DFT results

- VSi₂C₃ (space group Cmc2₁), ordered Cmc21 structure with 44% unlike-atom pairs: SevenNet-l3i5 (machine-learned potential) volume 10.8 Å^3/atom
- TiCaF₅ (space group C2/c): DFT (PBEsol) net magnetic moment μ 0.14 μB/atom
- Cu2HgSnTe4 (space group Aem2): DFT-LDA (remark: doubtful: it includes the strain energy of another functional's geometry) formation energy -0.09 eV per atom
- Pb₂SeTe (space group P4/mmm): GW (G₀W₀@r2SCAN) computed band gap 0.55 eV; vs measured: PbSe0.5Te0.5 (alloy, Fm-3m): band gap = 0.3 eV (300 K, optical gap)
- Li8SnGeO8 (space group Amm2), +1.5% shear strain between [010] and [001]: GW (G₀W₀@r2SCAN) computed direct gap E_g,dir 5.995 eV, median photon energy hν for optical transitions 12.70 eV
- S₂As₂O₉ (space group P2₁/c), at 0.5 GPa: HSE06+D3(BJ) (remark: doubtful: the result may have an error that comes from the set-up or the analysis) m_e* 1.64 m₀
- CrTlF₆ (space group R-3), (0001) biaxial strain, ε_∥ = +1.5%, ε_⊥ = 0: DFT (PBEsol) largest local magnetic moment (spin contribution) 2.707 Bohr magnetons, magnetocrystalline anisotropy K per atom (K > 0 for an easy axis) -0.004 meV atom⁻¹, magnetocrystalline anisotropy energy per unit volume (positive values favor an easy axis) -0.042 MJ/m³, local orbital moment on the most magnetic species -0.045 Bohr magnetons, E_strain -0.147 meV atom⁻¹, mean in-plane stress σ_∥ (positive = tensile) 0.722 GPa
- SnHgAg₂STe₃ (space group Cm): r2SCAN meta-GGA shortest S–neighbor distance in the first coordination shell 2.444 angstrom, maximum first-shell bond length around sulfur 2.785 angstrom
- Zn₂SnCdTe₄ (space group C2/m): r2SCAN meta-GGA near-Fermi-level density of states (DOS, window half-width ≈ 0.2 eV) 0.143 states/eV per atom
- AlAg₄La₅ (space group P4/mmm): AM05 near-Fermi-level density of states (DOS, window half-width ≈ 0.2 eV) 1.008 states/eV per atom
- ZnCa₄O₅ (space group I4), +1% isotropic strain within the (001) plane: rigid-ion Morse (force field) E_strain 2.267 meV atom⁻¹, mean in-plane stress σ_∥ (positive = tensile) 2.758 GPa
- Ta3NbCo8Ga4 (space group Pm-3m), spins alternating (110) planes: MS-B86bl (remark: doubtful: it includes the strain energy of another functional's geometry) ΔE vs. the FM-initialized calculation 164.3 meV per Co atom
- BiSnNi₂Au₂ (space group Cmcm): r2SCAN meta-GGA crystal density 12.61 g/cm^3, average nearest-neighbor distance 2.664 angstrom, unit cell dimension a 5.966 angstrom, unit-cell parameter b 12.35 angstrom, unit-cell parameter c 5.995 angstrom, average distance from the Ni site to its 12 nearest neighbors 2.795 angstrom
- RbLiIrCl6 (space group P312): DFT (PBEsol) volume 27.6 Å^3/atom
- Na₂FeC₅N₆H₄O₃ (space group Pnnm), -3% isotropic strain within the (001) plane: PET-MAD-S 1.6 (machine-learned potential) volume 12.7 Å^3/atom; vs measured: unstrained Na2FeC5N6H4O3 (Pnnm): volume = 13.72 Å³/atom (293 K, diffraction)
- Zn₄MgO₅ (space group Immm), -1% isotropic strain within the (001) plane: DFT (PBEsol) hole effective mass (harmonic mean over directions) 0.999 m₀, E_strain 2.069 meV atom⁻¹, mean in-plane stress σ_∥ (positive = tensile) -3.202 GPa